First-principles data

compound  symmetry  functional  volume per atom [A^3/atom]  experiment
cubic Laves phase GdAl₂  -  DFT (r2SCAN)  20  -
B2 HfCo  -  revPBE  16  volume 15.84 Å³/atom (diffraction)
CaZn₂N₂  P-3m1  vdW-DF2  13  -
MoSi2-type OsAl₂  -  r²SCAN+rVV10  14  -
BaFe₂Se₃  Pnma  DFT (PBE)  25  volume 24.50 Å³/atom (5 K, diffraction)
Li4GeS4  Pnma  optB86b-vdW  18  volume 18.59 Å³/atom (diffraction)
YIG  Ia-3d  r²SCAN0  12  volume 11.85 Å³/atom (diffraction)
LaAu  Pnma  r²SCAN0  28  -
NdAlGe  I4₁md  SCAN  22  -
β-gallium oxide  -  rVV10  11  volume 10.44 Å³/atom (273 K, diffraction)
IrO2  P42/mnm  DFT (PBEsol)  11  volume 10.68 Å³/atom (diffraction)
Pb3Bi2S6  Cmcm  rVV10  27  volume 25.89 Å³/atom (diffraction)
gallium tribromide  P2₁/c  DFT (PBEsol)  34  volume 32.76 Å³/atom (diffraction)
Cr2AlC MAX phase  P63/mmc  B3LYP  12  -
KBaB₅O₉  P2₁/c  SCAN  12  volume 12.29 Å³/atom (296 K, diffraction)
palmierite-type strontium phosphate  -  DFT (LDA)  12  volume 12.69 Å³/atom (diffraction)